Computed values

[MACE-MPA-0 (machine-learned potential)] Ba2LaTaO6 in R-3: volume = 16.6 Å³/atom
[GGA-PBE] Ga₃PSb₂ in I-4m2: volume = 27.3 Å³/atom
[DFT-LDA] CoNiAl₂ in P4/mmm, at 12 GPa: volume = 10.6 Å³/atom
[PBE+D3(BJ)] Bi2Sb4Se2Te7 in Cm, -1.5% biaxial strain in the (100) plane: volume = 30.4 Å³/atom
[PET-OMat-S (machine-learned potential)] BaSrHf₂O₆ in P4/mmm, at 5 GPa: volume = 14.1 Å³/atom
[GGA-PBEsol] bismuth indate in R32: volume = 14.6 Å³/atom; vs experimental value: BiInO3 (Pna21): volume = 13.99 Å³/atom (diffraction)
[SevenNet-0 (machine-learned potential)] copper thiochromite in P2/m: volume = 16.9 Å³/atom; vs experimental value: CuCr2S4 (Fd-3m): volume = 16.86 Å³/atom (diffraction)
[PET-OMat-S (machine-learned potential)] Pd₄GeSi₃ in Pm: volume = 15.5 Å³/atom
[MACE-MPA-0 (machine-learned potential)] VCoNiSi in I-4m2, at 16 GPa: volume = 10.8 Å³/atom
[DFT-LDA] hafnium(IV) silicate in I-4m2: volume = 11.0 Å³/atom; vs experimental value: HfSiO4 (I41/amd): volume = 10.73 Å³/atom (diffraction)
[CHGNet 0.3.0 (machine-learned potential)] La₂TiVO₆ in P4/mmm: volume = 12.5 Å³/atom
[PET-OMAD-S (machine-learned potential)] HfZrN2 in P4/mmm: volume = 11.6 Å³/atom
[SevenNet-l3i5 (machine-learned potential)] HfWN₂ in P-6m2, (10-10) plane strained biaxially by +1%: volume = 11.4 Å³/atom
[WC] Co₂Al₁₃Cd in Amm2, (001) plane strained biaxially by +0.5%: volume = 16.1 Å³/atom
[GGA-PBE] RuCu2Al in F-43m: volume = 13.0 Å³/atom
[SevenNet-0 (machine-learned potential)] Ru₃Rh₂Al₅ in P4/mmm, (100) plane strained biaxially by +1%: volume = 13.7 Å³/atom
[r²SCAN] LaLuN₂ in P4/mmm: volume = 16.1 Å³/atom
[PET-OMAD-S (machine-learned potential)] Li₂Zn in I4/mmm: volume = 15.8 Å³/atom
[GGA-PBEsol] MnRuAs in P-62m, at 3 GPa: volume = 14.0 Å³/atom; vs experimental value: MnRuAs (P-62m) at ambient pressure: volume = 14.76 Å³/atom (diffraction)
[EAM (force field)] CoCu in Cm: volume = 11.5 Å³/atom
[DFT-LDA] TaNbC in P3m1, (0001) plane strained biaxially by +1.5%: volume = 13.8 Å³/atom
[MACE-MPA-0 (machine-learned potential)] CdZn₃O₄ in Pm, [010] axis strained uniaxially by -1%: volume = 13.4 Å³/atom
[PET-MAD-S 1.6 (machine-learned potential)] Cd₃S₂Se in P3m1, at 3 GPa: volume = 25.2 Å³/atom
[GGA-PBE] MoNbAl₄ in P2, at 10 GPa: volume = 15.2 Å³/atom